1. Zn2SbPO6 [#63]: PBEsol volume 12.2 Å³ per atom
2. C5FeO5 [#15], at a pressure of 1.5 GPa: PET-OMAD-S+D3(BJ) (machine-learned potential) volume 13.6 Å³ per atom [lab value: C5FeO5 (C2/c) at ambient pressure: volume = 16.01 Å³/atom (diffraction)]
3. ordered In0.75Ga0.25As0.75Sb0.25 [#8]: LDA volume 27.4 Å³ per atom
4. LaScP2 [#166]: WC volume 22.2 Å³ per atom
5. MgCoNi3O8 [#166], +1.5% biaxial strain parallel to (11-20): r2SCAN volume 10.2 Å³ per atom
6. Sr2SiTeSe3 [P21/m]: PET-MAD-S 1.6 (machine-learned potential) volume 29.3 Å³ per atom
7. TiTaS2Te2 [P3m1]: r2SCAN+D3(BJ) volume 23.0 Å³ per atom
8. MnPd2 [#69]: r2SCAN volume 14.8 Å³ per atom
9. Ti2WGa2 [#127]: PET-OMat-S (machine-learned potential) volume 15.9 Å³ per atom
10. LaCuAuSn2 [#119]: r2SCAN volume 23.3 Å³ per atom
11. PuRh3 [#221], +2% biaxial strain parallel to (110): r2SCAN volume 16.0 Å³ per atom [lab value: unstrained PuRh3 (Pm-3m): volume = 16.11 Å³/atom (diffraction)]
12. LiNbO3-type MgTiO3 [R3c], +2.25% uniaxial strain along [1-100]: r2SCAN volume 10.3 Å³ per atom [lab value: unstrained MgTiO3 (R-3): volume = 10.25 Å³/atom (diffraction)]
13. GeS (germanium monosulfide) [#129]: LDA (remark: doubtful) volume 18.5 Å³ per atom [lab value: GeS (Pnma): volume = 20.54 Å³/atom (diffraction)]
14. Zn6GeO8 [#225], at a pressure of 6 GPa: MACE-MPA-0 (machine-learned potential) volume 13.2 Å³ per atom
15. Ta4Pd [I4/m], at 10 GPa: PBEsol volume 16.4 Å³ per atom
16. CoPt6In [#123], +0.5% biaxial strain parallel to (001): MACE-MPA-0 (machine-learned potential) (remark: not the ground state) volume 15.7 Å³ per atom
17. B3AlP3As [#25]: PBEsol volume 14.0 Å³ per atom
18. NbCo2Ag [Fm-3m]: LDA volume 12.9 Å³ per atom
19. BaBiO3 [Pm-3m], at 6 GPa: PBEsol volume 15.8 Å³ per atom [lab value: BaBiO3 (C2/m) at ambient pressure: volume = 16.51 Å³/atom (diffraction)]
20. MnCo5Tl6 [#65], -1% biaxial strain parallel to (001): MACE-MPA-0 (machine-learned potential) volume 17.2 Å³ per atom
21. Zr3O [#182]: SevenNet-0 (machine-learned potential) volume 18.3 Å³ per atom [lab value: Zr3O (R-3c): volume = 17.83 Å³/atom (diffraction)]
22. RePd5Si [#123]: r2SCAN volume 15.1 Å³ per atom
23. HgF (mercurous fluoride) [#186]: rev-vdW-DF2 volume 17.6 Å³ per atom [lab value: HgF (I4/mmm): volume = 18.25 Å³/atom (diffraction)]
24. TaNb2Mo2W6 [#8], -2% biaxial strain parallel to (100): SevenNet-0 (machine-learned potential) volume 16.5 Å³ per atom
25. MgY2Ag [#99]: OFR2 volume 24.9 Å³ per atom
26. Au2GaSn2 [#36], -2.4% axial strain in the [010] direction: r2SCAN volume 24.0 Å³ per atom
27. Zr4NiGaN2 [#187], -0.75% biaxial strain parallel to (0001): MACE-MPA-0 (machine-learned potential) volume 15.4 Å³ per atom
28. Mg5Sn3 [#123]: PET-OMat-S (machine-learned potential) volume 24.1 Å³ per atom
29. rhombohedral graphite (C) [R-3m], -1% uniaxial strain along [0001]: rev-vdW-DF2 volume 8.7 Å³ per atom [lab value: unstrained C (R-3m): volume = 8.74 Å³/atom (diffraction)]
30. AgInTe2 [Pmn21]: r2SCAN volume 34.3 Å³ per atom [lab value: AgInTe2 (I-42d): volume = 33.02 Å³/atom (diffraction)]
31. Nb3Mo2WC2N4 [#8]: PBEsol volume 10.4 Å³ per atom
32. Ni2Cu2Al3 [#107], -2.4% biaxial strain parallel to (001): PET-MAD-S 1.6 (machine-learned potential) volume 11.8 Å³ per atom